crystal & space group & system & method & volume [A^3/atom] & measured \\
\hline
Y$_{2}$GeSiO$_{7}$ & Cm & +1% biaxial strain in the (010) plane & DFT-PBE & 14.0 & - \\
cubic perovskite BaMoO3 & Pm-3m & - & DFT-PBE & 13.7 & - \\
SnSi2 & I-4m2 & - & GFN1-xTB (tight binding) & 25.1 & - \\
Ta2MoCo9 & R3m & +0.8% biaxial strain in the (0001) plane & DFT (LDA) & 11.2 & - \\
InGa3Se2S2 & P3m1 & +3% biaxial strain in the (0001) plane & PBE+D3(BJ) & 25.3 & - \\
Te6O11Br2 & Cmcm & - & DFT-PBE & 18.0 & volume 16.93 Å³/atom (diffraction) \\
rhenium molybdenum oxide ReMoO$_{6}$ & P4/mmm & at 2.5 GPa & PET-OMAD-S (machine-learned potential) & 13.3 & - \\
Sr2Zr2P3Cl3 & Amm2 & at 0.5 GPa & DFT-PBE & 24.6 & - \\
monteponite (CdO) & - & at 4 GPa & DFT (r2SCAN) & 12.9 & CdO (Fm-3m) at ambient pressure: volume 12.94 Å³/atom (diffraction) \\
Ti5V2C2N5 & R3m & +3% biaxial strain in the (0001) plane & PET-OMAD-S (machine-learned potential) & 9.5 & - \\
cubic antiperovskite Ni$_{3}$ZnN & - & - & PET-OMat-S (machine-learned potential) & 10.6 & - \\
infinite-layer CaFeO$_{2}$ & P4/mmm & - & MACE-MPA-0 (machine-learned potential) & 13.0 & volume 12.69 Å³/atom (diffraction) \\
tetragonal SrZrO$_{3}$ & I4/mcm & -0.8% uniaxial strain along [001] & rigid-ion Morse (force field) & 14.1 & unstrained SrZrO3 (Pnma): volume 13.79 Å³/atom (diffraction) \\
Co-Ni compound CoNi$_{3}$ & Cmmm & +2% biaxial strain in the (001) plane & MACE-MPA-0 (machine-learned potential) & 11.3 & - \\
cadmium tin oxide CdSnO$_{3}$ & R3m & - & MACE-MPA-0 (machine-learned potential) & 13.9 & - \\
NbTaN2 & P-6m2 & -1% biaxial strain in the (0001) plane & DFT-PBE & 10.6 & - \\
Sn$_{3}$SSe$_{5}$ & P3m1 & -1% biaxial strain in the (0001) plane & SevenNet-0+D3(BJ) (machine-learned potential) & 24.1 & - \\
SnO2 & P3221 & - & MACE-MPA-0 (machine-learned potential) & 19.4 & SnO2 (P42/mnm): volume 11.92 Å³/atom (diffraction) \\
CoNi4Si10 & I4/m & at 10 GPa & DFT-PBEsol & 12.2 & - \\
TaSnSe4 & P-3m1 & - & PBE+D3(BJ) & 23.3 & - \\
ordered W$_{0.75}$Mo$_{0.25}$S$_{2}$ & P-6m2 & +1.5% biaxial strain in the (0001) plane & GFN1-xTB (tight binding) & 17.6 & - \\
zirconium molybdenum indium telluride Zr$_{2}$Mo$_{2}$InTe$_{8}$ & Imm2 & +0.5% biaxial strain in the (001) plane & DFT-PBE & 29.2 & - \\
AlB$_{5}$N$_{6}$ & P3m1 & - & PBE+D3(BJ) & 10.3 & - \\
α-GaPO4 & P3121 & - & DFT-PBE & 13.5 & volume 12.74 Å³/atom (293 K, diffraction) \\
SnSi3C2Ge2 & Cmm2 & - & GFN1-xTB (tight binding) & 16.3 & - \\
PbSiGe$_{2}$ & P-4m2 & -1.2% uniaxial strain along [100] & DFT (LDA) & 24.3 & - \\
Au2CuSn3 & C2/m & -2% uniaxial strain along [010] & DFT-PBEsol & 21.0 & - \\
barium silver selenide BaAg$_{2}$Se$_{2}$ & I4/mmm & - & SevenNet-0 (machine-learned potential) & 25.4 & - \\
Ti4CN3 & Cmmm & +2.4% uniaxial strain along [001] & MACE-MPA-0 (machine-learned potential) & 9.8 & - \\
W-Al compound WAl$_{4}$ & Cm & -1% biaxial strain in the (010) plane & DFT-PBE & 16.0 & - \\
ordered Ge$_{0.25}$Si$_{0.75}$ & P3m1 & - & DFT (r2SCAN) & 20.8 & - \\
W4Se5Te3 & P3m1 & - & PET-OMAD-S+D3(BJ) (machine-learned potential) & 20.3 & - \\